When trigonal BaLuFe₃O₇ [P312] is calculated with r²SCAN, the mean atomic volume is 14.2 Å^3/atom.

We ran r2SCAN+U+rVV10 on tetragonal WSF₄ [I4mm] and found that its mean atomic volume is 17.8 Å^3/atom. As measured, WSF4 (Pca21) has a volume of 18.40 Å³/atom (diffraction).

We ran r²SCAN on trigonal Hg₂MnPt₃Se₆ [P3̄m1] and found that its mean atomic volume is 21.4 Å^3/atom.

When tetragonal Bi₂OSe₂ [P4/nmm] is calculated with vdW-DF-cx, the mean atomic volume is 23.8 Å^3/atom.